PBE+D3(BJ) predicts that BiAlO3 (R3m) has a volume of 11 Å³/atom.
LDA gives VSnSe4 (P-3m1) (no spin) a volume of 21 Å³/atom.
PBEsol predicts that NbTi3O8 (C2/m) (-2.4% biaxial strain in the (100) plane) has a volume of 11 Å³/atom.
r²SCAN predicts that SrAl2SnO6 (I-42m, #121) has a volume of 10 Å³/atom.
PBEsol gives Nb3Mo3C4 (P4mm, #99) (at a pressure of 2.5 GPa) a volume of 12 Å³/atom.
PBEsol gives cubic perovskite PbSnO3 (input symmetry: Pmmm, pressure: 4 GPa) a volume of 13 Å³/atom. Measurements on PbSnO3 (Fd-3m) at ambient pressure find a volume of 15.39 Å³/atom (diffraction).
MACE-MPA-0 (machine-learned potential) predicts that In4Ga3P2As5 (R3m, #160) (+1.2% (0001) biaxial strain) has a volume of 27 Å³/atom.
r²SCAN gives ordered Hf0.8Zr0.2N (I4/m, #87) (-0.8% (001) biaxial strain) a volume of 11 Å³/atom.
PBE+U gives LiCrW2O8 (C2/c, #15) a volume of 11 Å³/atom.
LDA gives ferroelectric LiNbO3 a volume of 10 Å³/atom. In experiments on it, the volume is 10.62 Å³/atom (293 K, diffraction).
PBE gives HfSnO4 (P-4m2, #115) a volume of 12 Å³/atom.
SevenNet-l3i5 (machine-learned potential) gives La6ZnAlC2 (P4/mmm) a volume of 28 Å³/atom.
PW91 predicts that MnB2 (P6/mmm, #191) (remark: not the ground state) has a volume of 8 Å³/atom. Experimentally, it has a volume of 7.92 Å³/atom (diffraction).
WC predicts that Sn3SSeTe (P3m1) has a volume of 27 Å³/atom.
PBE gives TiW (Cmmm, #65) (+1% (010) biaxial strain) a volume of 16 Å³/atom.
PBE+D3(BJ) predicts that Pd3Bi2AlCl2 (I-4m2, #119) (at a pressure of 2 GPa) has a volume of 21 Å³/atom.